DFT results

When FePtSi₄ (R3̄m) is calculated with PET-OMat-S (machine-learned potential), the volume per atom is 14.5 Å³ per atom.

When ordered HfSn₀.₂₅Ge₀.₂₅Si₀.₅O₄ (P4̄m2) is calculated with MACE-MPA-0 (machine-learned potential), the volume per atom is 11.9 Å³ per atom.

We ran PBEsol on ordered Ga₀.₇₅Al₀.₂₅N (P3m1) and found that its volume per atom is 11.1 Å³ per atom.

We ran PET-OMat-S (machine-learned potential) on CaGaAl2As (P3m1) and found that its volume per atom is 22.4 Å³ per atom.

We ran PBEsol on caesium tin bromide (R3̄m) and found that its volume per atom is 38.2 Å³ per atom.

We ran PBEsol on monoclinic dilithium sulfate and found that its volume per atom is 11.8 Å³ per atom. In the lab, Li2SO4 (P21/c) shows a volume of 11.70 Å³/atom (diffraction).

When YIrC₂ (Amm2) is calculated with PET-MAD-S 1.6 (machine-learned potential), the volume per atom is 13.4 Å³ per atom.

We ran optB88-vdW on La₃ScO₆ (R3) and found that its volume per atom is 15.9 Å³ per atom.